Calculated properties

Crystal & Symmetry & Case & Theory & Remark & Result & experiment \\
\hline
Hg₂MgSeTe₂ & Imm2, #44 & 3 GPa & r2SCAN & - & calculated minimum vertical band gap 0.470 eV & - \\
YAuSn & P63mc & - & r2SCAN & - & density of states N(E) averaged over approximately EF ± 0.2 eV 0.177 states/eV per atom & - \\
RbKAg2Se2 & P4mm & - & vdW-DF-C09 & - & E_f -0.72 eV/atom & - \\
Ga₂Al₂AsBi₃ & P3m1, #156 & using the Ga₂Al₂AsSb₃ cell parameters & HSE06 & - & density of states N(E) averaged over approximately EF ± 0.2 eV 0.034 states/eV per atom & - \\
CuAu-ordered CuInS2 & P-4m2 & +1% biaxial strain in the (001) plane, other dimensions held & PBEsol & - & total energy per atom referenced to zero strain 2.091 meV atom⁻¹; mean in-plane stress σ∥ (positive = tensile) 1.581 GPa & - \\
WMo₂ & P-1, #2 & - & HISS & - & atomic volume 15.5 Å³/atom & - \\
CaLaSe₂ & P4/mmm, #123 & - & LDA & - & density of states N(E) averaged over approximately EF ± 0.2 eV 0.329 states/eV per atom; average electron speed at the Fermi level 7.108 10⁵ m/s & - \\
ordered Sn₀.₂₅Si₀.₇₅ & Pmmn, #59 & -1.5% isotropic strain within the (010) plane & HSE06 & without LO-TO splitting & highest Γ-point phonon frequency 514 cm-1 & - \\
HfSn3SSe7 & P3m1 & - & SCAN & doubtful: it includes the strain energy of another functional's geometry & E_f -0.63 eV/atom & - \\
Rb₂Pt & Fm-3m, #225 & - & LDA & - & lowest zone-center optical phonon frequency (negative if imaginary) 74.73 cm-1 & - \\
ScAuGe & P6₃mc, #186 & under uniaxial strain of +0.5% in the [11-20] direction & PBEsol & - & atomic volume 18.2 Å³/atom & unstrained ScAuGe (P63mc): volume 18.34 Å³/atom (diffraction) \\
ZrCuGe₂ & P4/nmm, #129 & - & LDA & - & atomic volume 15.8 Å³/atom & - \\
CsRb2MgI5 & Immm & - & PBEsol & - & electron effective mass 0.38 mₑ & - \\
NaLiCa₂AsP & Pmm2, #25 & (1+1) SL & PBEsol & - & low-frequency dielectric constant 11.0 & - \\
Au2Al2SeS3 & P1 & - & rMS-RPBEl & - & E_f -0.58 eV/atom & - \\
Zr₂WGe₂Si₄ & C222, #21 & - & BLYP & doubtful: it includes the strain energy of another functional's geometry & E_f -0.07 eV/atom & - \\